First-principles data

In experiments on MgLu (Pm-3m), the volume is 25.33 Å³/atom (diffraction). PET-OMAD-S (machine-learned potential) gives MgLu [#166] a V/N of 24.6 Å3/atom.

r2SCAN meta-GGA gives Ti2VCN2 [#156] a V/N of 9.3 Å3/atom.

r2SCAN meta-GGA predicts that RuIr [#123] has a V/N of 13.8 Å3/atom.

DFT (PBEsol) gives MoRuRhAl [#99] a V/N of 13.7 Å3/atom.

As measured, Y2C (R-3m) has a volume of 22.71 Å³/atom (diffraction). DFT (PBEsol) gives Y2C [#166] a V/N of 22.3 Å3/atom.

CHGNet 0.3.0 (machine-learned potential) predicts that CsCl-type RhAl has a V/N of 13.6 Å3/atom.

Experimentally, Rb2PdC2 (P-3m1) has a volume of 26.30 Å³/atom (diffraction). DFT-LDA gives Rb2PdC2 [#164] a V/N of 24.3 Å3/atom.

When unstrained Pd (Fm-3m) is measured, the volume is 14.75 Å³/atom (diffraction). DFT (PBEsol) predicts that Pd ([001] axis strained uniaxially by +2.4%) has a V/N of 14.6 Å3/atom.

Measurements on unstrained NbC (Fm-3m) find a volume of 11.16 Å³/atom (diffraction). DFT (PBEsol) gives rocksalt NbC [#225] (+1.6% isotropic strain within the (111) plane) a V/N of 11.2 Å3/atom.

DFT-LDA predicts that AlB2-type NbB2 [#191] (under 2 GPa pressure) has a V/N of 8.8 Å3/atom.

DFT-LDA gives ordered LiI0.25Br0.75 [#221] a V/N of 20.3 Å3/atom.

In experiments on ZnO (P63mc), the volume is 11.90 Å³/atom (298 K, diffraction). SCAN gives rocksalt ZnO [#225] a V/N of 9.7 Å3/atom.

PET-OMAD-S (machine-learned potential) predicts that InAlN2 [R3m] has a V/N of 12.9 Å3/atom.

PET-OMAD-S (machine-learned potential) predicts that ordered Sc0.75In0.25N [#166] has a V/N of 11.5 Å3/atom.

In experiments on BN (F-43m), the volume is 5.91 Å³/atom (diffraction). GFN1-xTB (tight binding) gives BN [#187] a V/N of 9.3 Å3/atom.

Experimentally, GaP (F-43m) has a volume of 20.24 Å³/atom (diffraction). DFT (PBEsol) gives GaP a V/N of 20.1 Å3/atom.

As measured, LaCd (Pm-3m) at ambient pressure has a volume of 29.66 Å³/atom (diffraction). DFT (PBEsol) predicts that CsCl-type LaCd (under 3 GPa pressure) has a V/N of 27.2 Å3/atom.

Measurements on CaSi2 (P-3m1) find a volume of 22.25 Å³/atom (diffraction). r2SCAN meta-GGA gives EuGe2-type CaSi2 a V/N of 21.4 Å3/atom.

DFT (PBE) gives ordered Sc0.5In0.5N [#160] a V/N of 15.3 Å3/atom.

DFT (PBE) predicts that ordered Cs0.5K0.5I [#123] has a V/N of 54.4 Å3/atom.

DFT-LDA gives B2AsSb [#160] (under 8 GPa pressure) a V/N of 14.6 Å3/atom.

Experimentally, Li2Te (Fm-3m) at ambient pressure has a volume of 22.93 Å³/atom (diffraction). DFT (PBEsol) predicts that antifluorite Li2Te [#225] (under 1.5 GPa pressure) has a V/N of 21.3 Å3/atom.

DFT (PBEsol) gives Li3La [#221] a V/N of 26.2 Å3/atom.

Measurements on CuBr (F-43m) at ambient pressure find a volume of 23.03 Å³/atom (diffraction). r2SCAN meta-GGA predicts that zincblende CuBr (under 0.5 GPa pressure) has a V/N of 22.7 Å3/atom.